| Formula | Symmetry | Case | experiment | Theory | Volume [Å³/atom] |
|---|---|---|---|---|---|
| tetragonal silver thallium iodide AgTlI2 | I4/mcm | - | volume = 33.30 Å³/atom (diffraction) | PET-OMat-S (machine-learned potential) | 35.6 |
| tetragonal TaNb intermetallic | P4/nmm | - | - | GGA-PBEsol | 17.6 |
| hexagonal indium iodide InI | P6_3/mmc | - | InI (Cmcm): volume = 37.35 Å³/atom (diffraction) | GGA-PBE | 42.7 |
| HfSiC2 | P3m1 | +2% uniaxial strain along [1-100] | - | rSCAN | 13.1 |
| cubic gallium aluminum arsenide GaAl3As4 | P-43m | - | - | r²SCAN | 22.9 |
| stishovite (SiO2) | P4_2/mnm | at 16 GPa | SiO2 (P42/mnm) at ambient pressure: volume = 7.76 Å³/atom (diffraction) | non-SCC DFTB (tight binding) | 7.2 |
| antifluorite Be2C | - | - | volume = 6.77 Å³/atom (diffraction) | rSCAN | 6.7 |
| trigonal platinum germanide Pt2Ge3 | P-3m1 | - | - | DFT-LDA | 17.1 |
| cubic Ta3Au intermetallic | Fm-3m | - | Ta3Au (Pm-3n): volume = 17.78 Å³/atom (diffraction) | EAM (force field) | 18.7 |
| hexagonal Au2PdSn intermetallic | P-6m2 | - | - | r²SCAN | 20.8 |
| Ti2AlB6 | R-3m | - | - | DFT-LDA | 8.2 |
| rock salt BaSe | Fm-3m | +2% biaxial strain in the (001) plane | unstrained BaSe (Fm-3m): volume = 35.94 Å³/atom (diffraction) | SCAN | 38.1 |
| antiperovskite La3InN | - | - | volume = 26.96 Å³/atom (diffraction) | optB88-vdW | 27.6 |
| rock salt TaC | - | at 7.5 GPa | TaC (Fm-3m) at ambient pressure: volume = 11.04 Å³/atom (diffraction) | DFT-LDA | 10.6 |
| hexagonal LaAuSn intermetallic | P6_3mc | - | - | PET-OMat-S (machine-learned potential) | 26.5 |
| cubic Ba4Se3O | Pm-3m | - | - | GGA-PBEsol | 32.5 |
| tetragonal In3P2Sb | I-4m2 | - | - | DFT-LDA | 27.4 |
| antifluorite Li2Se | Fm-3m | at 3 GPa | Li2Se (Fm-3m) at ambient pressure: volume = 18.05 Å³/atom (diffraction) | r2SCAN+D4 | 16.4 |
| tetragonal Ga2AsN | P-4m2 | - | - | GGA-PBEsol | 16.4 |
| wurtzite ZnS | P6_3mc | +1% biaxial strain in the (0001) plane | unstrained ZnS (P63mc): volume = 19.81 Å³/atom (diffraction) | Stillinger-Weber (force field) | 19.9 |
| Mo3TiN4 | Pm-3m | - | - | r²SCAN | 9.9 |
| W2Ag | P-3m1 | - | - | PET-OMat-S (machine-learned potential) | 16.4 |
| hcp Ag | P63/mmc | - | volume = 17.81 Å³/atom (diffraction) | GGA-PBEsol | 16.6 |
| rock-salt NbC | Fm-3m | -0.8% biaxial strain in the (111) plane | unstrained NbC (Fm-3m): volume = 11.16 Å³/atom (diffraction) | MEAM (force field) | 11.7 |
| orthorhombic strontium silicide Sr2Si | Pnma | - | volume = 33.35 Å³/atom (diffraction) | GGA-PBEsol | 32.1 |
| cubic Si3NbN4 | Pm-3m | - | - | GGA-PBEsol | 9.8 |
| GaInAs2 | I-42d | - | - | GGA-PBEsol | 25.3 |
| Pt2Si | I4/mmm | at 3 GPa | Pt2Si (I4/mmm) at ambient pressure: volume = 15.49 Å³/atom (diffraction) | r²SCAN | 15.3 |
| Cd3HgTe4 | P-43m | - | - | PET-OMAD-S (machine-learned potential) | 34.4 |
| rhombohedral calcium nitride Ca2N | R-3m | at 1 GPa | Ca2N (R-3m) at ambient pressure: volume = 24.02 Å³/atom (298 K, diffraction) | DFT-LDA | 21.6 |
| Nb | - | at 6 GPa | Nb (Im-3m) at ambient pressure: volume = 18.07 Å³/atom (diffraction) | GGA-PBEsol | 17.0 |
| T2-MgAl2C2 | - | at 4 GPa | MgAl2C2 (P-3m1) at ambient pressure: volume = 11.49 Å³/atom (298 K, diffraction) | GGA-PBE | 11.3 |